DFT results

MnCo (Pm-3m, #221), +3% [001] uniaxial strain | DFT (PBEsol) | theoretical band gap 0.0 eV
Si2Te3 (P-31m, #162) | r2SCAN+rVV10 (remark: doubtful: two programs disagree under rev-vdW-DF2) | lattice constant c 7.085 Å
ZnSbSe2I (C2/m) | DFT (r2SCAN) | volume 27 Å³ per atom
GaSnBi2 (Fm-3m, #225) | DFT (r2SCAN) | theoretical band gap 0.0 eV
CrPt6Cu (P4/mmm, #123), P4/mmm-ordered, unlike-pair fraction 67% | DFT (r2SCAN) | density of states within about 0.4 eV of the Fermi level 0.983 states/eV per atom | spin polarisation near the Fermi level 26.91 % | largest spin moment on one atom 2.781 μB
C5H5NTe3 (P-1), at 1.5 GPa | rVV10 | lattice constant a 4.306 Å | lattice constant b 7.027 Å | lattice constant c 13.33 Å | density 3.968 g/cm³ | mean distance to the nearest neighbour 1.411 Å | shortest distance from N to its first shell of neighbours 1.378 Å
SrCaAu2F8 (I422, #97) | DFT (r2SCAN) (remark: doubtful: a missing or small moment may come from starting with too little spin, or none) | density of states within about 0.4 eV of the Fermi level 0.439 states/eV per atom
CdHg3S4 (R3m), -2.4% uniaxial strain along [11-20] | DFT (r2SCAN) | energy relative to the unstrained cell 2.101 meV/atom | uniaxial stress, positive in tension -1.050 GPa
Sn4Ge3Si3 (Imm2) | DFT (PBEsol) | density of states within about 0.2 eV of the Fermi level 0.068 states/eV per atom
Hf3TiBi2As2 (P-3m1, #164), P-3m1-ordered, unlike-pair fraction 50% | PBEsol+DMFT | largest lasting moment of a d shell in the paramagnet 0.123 μB | largest instantaneous moment of a d shell 1.663 μB | mass enhancement of the quasiparticles 1.080
TiFe3Al2 (P4/mmm) | DFT (PBEsol) | volume 12 Å³ per atom
Hf2VTe6 (C2/m, #12) | SevenNet-0 (machine-learned potential) (remark: doubtful: it includes the strain energy of another functional's geometry) | energy of formation -0.7 eV per atom
SiP (P6_3mc, #186) | r2SCAN+D3(BJ) | density 2.775 g/cm³ | mean distance to the nearest neighbour 2.321 Å | lattice constant a 4.038 Å | lattice constant c 5.004 Å | shortest distance from Si to another atom 2.321 Å [measured: SiP (Cmc21): density 2.4 g/cm³ (powder)]
LaPd2GeSb (P4/nmm, #129) | MACE-MPA-0 (machine-learned potential) | bulk modulus 93 GPa
stannite-type Cu2HgSnTe4, -2.4% [001] uniaxial strain | DFT (r2SCAN) | volume 30 Å³ per atom
IrNi5 (P-62m, #189), under 8 GPa pressure | SevenNet-l3i5 (machine-learned potential) | volume 11 Å³ per atom
Mn3AsCl2Br (Pm, #6) | MACE-MPA-0 (machine-learned potential) | energy of formation -0.6 eV per atom
Ba2Cu2STeF2 (P4mm) | PET-MAD-S 1.6 (machine-learned potential) | volume 21 Å³ per atom
coesite (SiO2) (C2/c, #15), +2% biaxial strain parallel to (100), zero out-of-plane strain | DFT (r2SCAN) | hole mass (harmonic mean over directions) 3.179 m_e | median energy of the optical transitions 14.19 eV | energy relative to the unstrained cell 6.337 meV/atom | mean in-plane stress, positive in tension 4.901 GPa
rock salt HgS | vdW-DF-cx | volume 21 Å³ per atom [measured: HgS (F-43m): volume 25.05 Å³/atom (diffraction)]
C5H6N2O5 (P-1, #2) | r2SCAN+rVV10 (remark: doubtful) | mean electron mass 5.31 electron masses
BaPb2Te3 (P-3m1, #164), (0001) biaxial strain, ε = -0.5% | DFT (r2SCAN) | volume 38 Å³ per atom
Mo4SnS6Se4 (P3m1, #156), under 0.5 GPa pressure | hybrid DFT (HSE06) | theoretical band gap 0.0 eV
YScO3 (Pnma, #62), -3% [001] uniaxial strain | PET-OMAD-S (machine-learned potential) | energy relative to the unstrained cell 7.189 meV/atom | uniaxial stress, positive in tension -6.289 GPa